First-principles data

LaPd2Si (lanthanum palladium silicide) (R-3m, rhombohedral) by PET-OMAD-S (machine-learned potential) (remark: without LO-TO splitting) → highest Γ-point phonon frequency 296 1/cm
Nb2S (niobium sulfide) (P4/nmm, tetragonal) by HSE06+D3(BJ) (remark: without LO-TO splitting) → highest Γ-point phonon frequency 340 1/cm
Cu-Al compound CuAl (Pnma, orthorhombic) by hybrid DFT (HSE06) (remark: without LO-TO splitting) → highest Γ-point phonon frequency 361 1/cm
WMo3Te8 (tungsten molybdenum telluride) (Imm2, orthorhombic), +3% (010) biaxial strain by r2SCAN+rVV10 (remark: without LO-TO splitting) → highest Γ-point phonon frequency 285 1/cm
Zr-Rh-Pd-Ag compound ZrRhPdAg (Pmmm, orthorhombic) by PET-MAD-S 1.6 (machine-learned potential) (remark: without LO-TO splitting) → highest Γ-point phonon frequency 205 1/cm
SrSnTe2 (R-3m) by DFT-PBEsol (remark: without LO-TO splitting) → highest Γ-point phonon frequency 134 1/cm
Rb2InGaS4 (rubidium indium gallium sulfide) (P2/m, monoclinic) by DFT (r2SCAN) (remark: without LO-TO splitting) → highest Γ-point phonon frequency 305 1/cm
BaLaPd2P2 (barium lanthanum palladium phosphide) (P-3m1, trigonal), P = 3 GPa by PET-MAD-S 1.6 (machine-learned potential) (remark: without LO-TO splitting) → highest Γ-point phonon frequency 248 1/cm
Ru-Co-Ag compound RuCo2Ag (P3m1, trigonal), P = 9 GPa by PET-OMat-S (machine-learned potential) (remark: without LO-TO splitting) → highest Γ-point phonon frequency 305 1/cm
W-Mo-Rh compound WMoRh2 (Cmmm, orthorhombic) by DFT-PBEsol (remark: without LO-TO splitting) → highest Γ-point phonon frequency 240 1/cm
AgI (silver iodide) (P-3m1, trigonal) by rVV10 (remark: without LO-TO splitting) → highest Γ-point phonon frequency 114 1/cm [measured: AgI (P63mc): highest zone-centre phonon 112 cm⁻¹ (nanostructure, Raman scattering)]
KSbSe2 (C2/c, monoclinic) by DFT-PBEsol (remark: without LO-TO splitting) → highest Γ-point phonon frequency 211 1/cm
Ba2CuO2F (R-3m, rhombohedral), +2% biaxial strain parallel to (0001), zero out-of-plane strain by DFT (r2SCAN) (remark: without LO-TO splitting) → highest Γ-point phonon frequency 629 1/cm
Y2Fe2CSi2 (C2/m, monoclinic), P = 4.5 GPa by DFT (r2SCAN) (remark: without LO-TO splitting) → highest Γ-point phonon frequency 880 1/cm
ScY2AlN4 (scandium yttrium aluminum nitride) (R-3m, rhombohedral) by PET-MAD-S 1.6 (machine-learned potential) (remark: without LO-TO splitting) → highest Γ-point phonon frequency 662 1/cm
Ta-Pd compound TaPd (P4/mmm, tetragonal) by WC (remark: without LO-TO splitting) → highest Γ-point phonon frequency 182 1/cm
Pd-Cu-In compound PdCuIn2 (Fm-3m, cubic) by HSE12s (remark: without LO-TO splitting) → highest Γ-point phonon frequency 138 1/cm
Al2BPAs2 (P3m1, trigonal) by DFT-PBEsol (remark: without LO-TO splitting) → highest Γ-point phonon frequency 645 1/cm
InGa2Al3Sb6 (P3m1), at 3 GPa by hybrid DFT (HSE06) (remark: without LO-TO splitting) → highest Γ-point phonon frequency 350 1/cm
Mg-V-Ga compound MgV2Ga4 (I4/mmm, tetragonal) by DFT-PBEsol (remark: without LO-TO splitting) → highest Γ-point phonon frequency 298 1/cm
MnP-type WP (Pnma, orthorhombic), +4.5% biaxial strain parallel to (001), zero out-of-plane strain by DFT-PBEsol (remark: without LO-TO splitting) → highest Γ-point phonon frequency 378 1/cm
Ru7Ir (P-6m2) by DFT-PBEsol (remark: without LO-TO splitting) → highest Γ-point phonon frequency 264 1/cm
Pt2IBr3 (P1, triclinic), -1% (001) biaxial strain by DFT-PBEsol (remark: without LO-TO splitting) → highest Γ-point phonon frequency 243 1/cm
RbCu4P3 (rubidium copper phosphide) (R-3m, rhombohedral) by DFT (r2SCAN) (remark: without LO-TO splitting) → highest Γ-point phonon frequency 338 1/cm